Simulation summary

Compound & Symmetry & System & expt. & Theory & Remark & Result \\
\hline
ZrTa$_{2}$Nb$_{2}$N$_{5}$ (zirconium tantalum niobium nitride) & I4/mmm & - & - & GGA-PBEsol & - & volume 10.8 Å^3/atom \\
Sn$_{2}$Si$_{2}$CGe$_{3}$ & Amm2 & - & - & GFN1-xTB (tight binding) & - & volume 21.6 Å^3/atom \\
Ge$_{3}$Si$_{3}$N$_{8}$ & P$\bar{6}$ & +0.8% (0001) biaxial strain & - & GGA-PBEsol & - & ε$_{⊥}$ (normal to the (0001) plane) -0.332 % \\
Al$_{5}$BN$_{6}$ & P3m1 & - & - & HSE06 & - & calculated band gap 5.54 eV \\
intermetallic MnFe$_{2}$Co$_{2}$Ni$_{7}$ & Amm2 & - & - & GGA-PBEsol & - & ΔH$_{f}$ -0.06 eV per atom \\
Sc$_{2}$C (discandium carbide) & P$\bar{3}$m1 & - & - & GGA-PBEsol & - & a-axis length 3.291 Å; c 5.627 Å; mass per unit volume 3.207 g cm⁻³; mean distance to the closest neighbouring atom 2.260 Å \\
SrPbNb$_{2}$O$_{6}$ (strontium lead niobium oxide) & P4/mmm & [001] axis strained uniaxially by +2% & - & GGA-PBE & - & electronic density of states near the Fermi level (within about 0.2 eV) 0.325 states/eV per atom; strain energy per atom 3.392 meV/atom; uniaxial tensile stress (negative in compression) 4.526 GPa \\
Hf$_{2}$ZrO$_{6}$ (hafnium zirconium oxide) & I4/mmm & 4 GPa & - & r²SCAN & - & a-axis length 3.556 Å; c 15.09 Å; mass per unit volume 9.474 g cm⁻³; mean distance to the closest neighbouring atom 2.174 Å; d$_{min}$(O–first shell) 2.172 Å; distance from oxygen to the furthest atom in its first coordination sphere 2.187 Å \\
Ga$_{5}$AlAs$_{6}$ (gallium aluminum arsenide) & Cm & - & - & HSE06@PBE & - & calculated band gap 1.33 eV \\
TiO$_{2}$ (titanium dioxide) & P3$_{1}$21 & +2% (0001) biaxial strain, out-of-plane dimension fixed & - & PET-OMAD-S+D3(BJ) (machine-learned potential) & - & strain energy per atom 0.680 meV/atom; mean in-plane stress (negative in compression) 0.350 GPa \\
intermetallic W$_{2}$MoCo & Fm$\bar{3}$m & [111] axis strained uniaxially by -0.8% & - & EAM (force field) & - & volume 15.0 Å^3/atom \\
Al$_{4}$MgZnO$_{8}$ (aluminum magnesium zinc oxide) & F$\bar{4}$3m & -1% (111) biaxial strain & - & GGA-PBE & - & calculated direct band gap 4.384 eV \\
BiSbI6 & - & sheet & - & r²SCAN & - & electron affinity χ 3.77 eV \\
Ta2O5 & C2/m & +2% biaxial strain in the (100) plane & - & GGA-PBE & - & distance from oxygen to the furthest atom in its first coordination sphere 2.074 Å; ε$_{⊥}$ (normal to the (100) plane) -1.138 % \\
Au$_{2}$SrSnO$_{4}$ (gold strontium tin oxide) & P$\bar{3}$m1 & - & - & LDA & doubtful: the average over energy may be far from the value at the Fermi level itself, and can even change the other way & electronic density of states near the Fermi level (within about 0.2 eV) 0.663 states/eV per atom \\
Cu$_{2}$CdSnO$_{4}$ (copper cadmium tin oxide) & P$\bar{3}$m1 & [1$\bar{1}$00] axis strained uniaxially by -2% & - & SevenNet-l3i5 (machine-learned potential) & - & volume 15.1 Å^3/atom \\
CuV$_{2}$Se$_{4}$ (copper vanadium selenide) & Fd$\bar{3}$m & keeping the CuCr$_{2}$Se$_{4}$ lattice & - & LDA & - & mean distance to the closest neighbouring atom 2.331 Å; average nearest-neighbor distance at the 6-coordinate V site 2.473 Å \\
In$_{3}$GaSe$_{4}$ (indium gallium selenide) & P3m1 & -1% (11$\bar{2}$0) biaxial strain & - & HSE06@PBE & - & calculated band gap 0.94 eV \\
SnSiO$_{3}$ & Pm$\bar{3}$m & - & - & GGA-PBEsol & - & m$_{e}$* 0.32 m₀ \\
Pb$_{2}$ZrTiO$_{6}$ (PZT 50/50) & P4/mmm & - & - & GGA-PBEsol & - & ΔH$_{f}$ -2.43 eV per atom \\
ScCd2NbO6 & P4/mmm & - & - & PET-OMat-S (machine-learned potential) & without LO-TO splitting & top zone-centre optical mode 751 cm^-1 \\
Ga$_{2}$ZnO$_{4}$ (gallium zinc oxide) & Fd$\bar{3}$m & keeping the Sc$_{2}$ZnO$_{4}$ lattice & - & LDA & - & calculated band gap 1.34 eV \\
SbPbPO$_{6}$ & P312 & keeping the SbPbAsO$_{6}$ lattice & - & PBEsol0 & - & calculated direct band gap 4.282 eV \\
LuBiAl$_{2}$O$_{6}$ (lutetium bismuth aluminum oxide) & R3 & - & - & SevenNet-0 (machine-learned potential) & - & volume 10.8 Å^3/atom \\
In$_{4}$P$_{3}$Cl$_{3}$ & Cm & - & - & LDA & doubtful: it includes the strain energy of another functional's geometry & ΔH$_{f}$ -0.47 eV per atom \\
In$_{4}$P$_{2}$BiSb & Cm & - & - & PET-MAD-S 1.6 (machine-learned potential) & - & compression modulus 48 GPa \\
In$_{4}$ClI$_{3}$ & P3m1 & - & - & MACE-MPA-0+D3(BJ) (machine-learned potential) & - & G$_{VRH}$ 4.59 GPa; Hill-averaged Young's modulus 10.79 GPa; C11 9.50 GPa; C12 4.07 GPa; C13 2.02 GPa; C33 15.13 GPa \\
Mg2SnGeN4 & Pc & - & - & GGA-PBEsol & - & d$_{min}$(Mg–first shell) 2.054 Å; distance from magnesium to the furthest atom in its first coordination sphere 2.118 Å \\
GaAlN$_{2}$ (gallium aluminum nitride) & P3m1 & - & - & HSE03 & - & calculated band gap 3.87 eV \\
Hf$_{2}$ZrSe$_{6}$ (hafnium zirconium selenide) & - & ultrathin sheet & - & GGA-PBE & - & electron affinity χ 5.02 eV \\
Ga$_{3}$AlO$_{6}$ (gallium aluminum oxide) & Cm & 4 GPa & Al0.5Ga1.5O3 (alloy, monoclinic beta, C2/m): band gap = 5.15 eV (film, XPS energy loss onset) & GLLB-SC & - & calculated band gap 5.08 eV \\
GaCrP (gallium chromium phosphide) & P$\bar{6}$2m & [1$\bar{1}$00] axis strained uniaxially by +0.8% & - & GGA-PBE & - & electronic density of states near the Fermi level (within about 0.2 eV) 0.712 states/eV per atom; spin polarization near the Fermi level -1.83 %; maximum spin magnetic moment on a single atom 0.993 Bohr magnetons \\